At the rigid-ion Morse (force field) level, Zn2MgO3 (Cmc21, No. 36) shows an atomic volume of 11.8 Å3/atom. At the r2SCAN+rVV10 level, Sb substituting for Te in HgZnSeTe (P3m1) (1 in 9) (remark: doubtful: it includes the strain energy of another functional's geometry) shows an energy of substitution of 0.89 eV. At the DFT (r2SCAN) level, a neutral Hf vacancy (site 2 of 2) in Hf3SnO8 (Immm) (24-atom cell) shows a maximum site-projected spin moment of 0.666 Bohr magnetons. At the MACE-MPA-0 (machine-learned potential) level, nickel antimonide sulfide (NiSbS) (P213, No. 198) shows an atomic volume of 17.6 Å3/atom. Experimentally, NiSbS (P213) has a volume of 16.95 Å³/atom (diffraction).